When Ir$_{3}$Ti$_{4}$V (space group #139) is calculated with PET-OMat-S (machine-learned potential), the Hill shear modulus is 81.01 GPa, the E$_{VRH}$ is 214.1 GPa, the elastic constant C$_{11}$ is 313.7 GPa, the elastic constant C$_{12}$ is 136.7 GPa, the elastic constant C$_{13}$ is 141.6 GPa and the elastic constant C$_{33}$ is 335.9 GPa.

We ran DFT (PBEsol) on CTi (space group #187) and found that its average volume per atom is 11 A^3/atom. As measured, CTi (Fm-3m) has a volume of 10.13 Å³/atom (diffraction).

We ran PET-MAD-S 1.6 (machine-learned potential) on MgY2Sc (space group P4/mmm) and found that its bulk modulus B is 39 GPa.

When AgF$_{6}$GaSn (space group #149) is calculated with r2SCAN meta-GGA, the formation energy per atom is -2.3 eV atom⁻¹.

When In6AlAs6Sb (space group R3m) is calculated with HLE17, the calculated bandgap energy is 0.0 eV.

When Ga2Al3PSb4 (space group R3m) (+3% shear strain between [0001] and [11-20]) is calculated with HSE06 hybrid DFT, the calculated lowest direct band-gap energy E$_{dir}$ is 0.647 eV, the strain energy is 2.468 meV atom⁻¹ and the τ is 0.966 GPa.

We ran DFT (PBEsol) on Mg2La2Pd (space group I4/mmm) (+3% biaxial strain in the (001) plane) and found that its minimum optical phonon frequency ω$_{min}$ at the Γ point (imaginary modes negative) is 48.40 1/cm.

We ran vdW-DF-cx on Ag$_{4}$Al$_{3}$ (space group #71) (under biaxial strain of -1% in the (001) plane) and found that its D(E) averaged from about 0.2 eV below to about 0.2 eV above E$_{F}$ is 0.255 states/eV per atom.

When Mn$_{2}$Sn (space group #129) is calculated with DFT (PBEsol) (remark: doubtful; without LO-TO splitting), the maximum zone-center phonon frequency (no LO-TO splitting) is 256 1/cm.

We ran r2SCAN meta-GGA on Ag$_{7}$Co (space group #139) (with the lattice vectors of CoPd$_{7}$) and found that its minimum optical phonon frequency ω$_{min}$ at the Γ point (imaginary modes negative) is 102.8 1/cm.

When monoclinic wolframite-type CuO$_{4}$W (+3% biaxial strain in (010), no Poisson relaxation) is calculated with r2SCAN meta-GGA (remark: not the ground state), the largest local spin magnetic moment μ$_{spin}$ is 0.705 Bohr magnetons. Experimentally, unstrained CuO4W (triclinic cuproscheelite, P-1) has an ordered moment of 0.67 μB (for Cu).

We ran r2SCAN meta-GGA on Ag$_{3}$Ba$_{2}$Ca$_{6}$Zn (space group #107) and found that its density ρ is 3.738 g/cm^3, its average nearest-neighbour interatomic distance is 3.237 Å, its lattice parameter along the a axis is 5.417 Å, its cell length c is 27.38 Å, its average distance from Zn to its 8 nearest neighbors is 3.308 Å and its average distance from Ag to its 8 nearest neighbors is 3.256 Å.

We ran N12 on HgSe$_{2}$Te$_{2}$Zn$_{3}$ (space group #156) and found that its bulk modulus B is 48 GPa.

When Al$_{4}$Ga$_{2}$N$_{5}$P (space group #156) (under biaxial strain of +0.75% in the (11$\bar{2}$0) plane) is calculated with optB88-vdW, the D(E) averaged from about 0.4 eV below to about 0.4 eV above E$_{F}$ is 0.057 states/eV per atom.

When Cl$_{5}$Cs$_{2}$ISi (space group #107) is calculated with PBEsol+D3, the calculated lowest direct band-gap energy E$_{dir}$ is 1.962 eV.

When AgGaMg$_{2}$S$_{4}$ (space group #121) is calculated with DD-r²SCANH, the calculated bandgap energy is 4.0 eV.

When As$_{4}$Cd$_{2}$GeSn (space group #121) is calculated with HSE06 hybrid DFT, the average volume per atom is 27 A^3/atom.

We ran HSE06 hybrid DFT on GaAl3N2As2 (space group Cmm2) and found that its average volume per atom is 16 A^3/atom.

When InMo$_{2}$O$_{8}$Sc (space group #164) is calculated with SCAN, the formation energy per atom is -2.4 eV atom⁻¹.

When Rb2LaBiS4 (space group P2/m) (at 4 GPa) is calculated with MGGAC, the calculated bandgap energy is 2.7 eV.

We ran SevenNet-l3i5 (machine-learned potential) on Co$_{2}$GaGe$_{2}$ (space group #164) (remark: without LO-TO splitting) and found that its maximum zone-center phonon frequency (no LO-TO splitting) is 288 1/cm.

We ran r2SCAN meta-GGA on CdPb$_{3}$S$_{2}$Se$_{2}$ (space group #160) (strained +2.4% in shear between [11$\bar{2}$0] and [1$\bar{1}$00]) and found that its strain energy is 0.912 meV atom⁻¹ and its τ is 0.463 GPa.

When NiPdSb (space group #216) is calculated with DFT (PBEsol), the D(E) averaged from about 0.2 eV below to about 0.2 eV above E$_{F}$ is 0.638 states/eV per atom, the ⟨v$_{F}$⟩ is 6.734 10⁵ m/s, the isotropically averaged Drude plasma energy is 6.909 eV and the mean ρ$_{0}$ × λ over crystal directions is 7.237 10⁻¹⁶ Ω m².

When L12 Pd$_{3}$Sn (under biaxial strain of -0.75% in the (111) plane) is calculated with DFT (PBEsol), the minimum optical phonon frequency ω$_{min}$ at the Γ point (imaginary modes negative) is 114.6 1/cm.